## cubic KCdF3 (Pm-3m)
PBE results
volume: 18 Å3/atom
measured: KCdF3 (Pnma): volume 16.13 Å³/atom (diffraction)